DFT results

monoclinic AlCdGaS₂Te₂ in No. 5 by DFT (r2SCAN) → volume 28 Å³/atom
tetragonal CuV in No. 123 by WC → volume 12 Å³/atom
U3Si in I4/mcm, +1.6% biaxial strain in the (100) plane by PET-OMat-S (machine-learned potential) → volume 20 Å³/atom; vs measured: unstrained U3Si (I4/mcm): volume 19.77 Å³/atom (diffraction)
orthorhombic C₂H₂N₂O in No. 62, under 3 GPa by r²SCAN+D3(BJ) → volume 9 Å³/atom
monoclinic Mn₃Pt₇ in No. 12, under uniaxial strain of -2% in the [010] direction by DFT-PBEsol → volume 14 Å³/atom
tetragonal AsNpTe in No. 129, under uniaxial strain of +3% in the [001] direction by DFT-PBEsol → volume 24 Å³/atom
trigonal AlCu₂GaO₄ in No. 164 by DFT (LDA) → volume 10 Å³/atom
triclinic AlCa₂CrF₁₀ in No. 2, under 3 GPa by DFT-PBEsol → volume 13 Å³/atom
tetragonal Cu₃MoTi₄ in No. 123, under uniaxial strain of -2.4% in the [100] direction by EAM (force field) → volume 15 Å³/atom
trigonal As₂CaLaPd₂ in No. 164, (0001) in-plane biaxial strain of -0.75% by DFT-PBEsol → volume 21 Å³/atom
Ga5Al2As5Sb2 in R3m, +1.5% uniaxial strain along [0001] by PET-OMAD-S+D3(BJ) (machine-learned potential) → volume 24 Å³/atom
tetragonal CrGa₅Y in No. 123, FM by rMS-RPBEl → volume 19 Å³/atom
Si3C2Sn in P3m1 by DFT (r2SCAN) → volume 15 Å³/atom
SnGePb8 in Imm2 by revTPSS → volume 39 Å³/atom
tetragonal AlGe₃Ni₄Y₂ in No. 115, under uniaxial strain of -3% in the [100] direction by SevenNet-0 (machine-learned potential) → volume 16 Å³/atom
monoclinic Cd₄HgSe₅TeZn in No. 8, under uniaxial strain of +3% in the [001] direction by PET-OMat-S (machine-learned potential) → volume 30 Å³/atom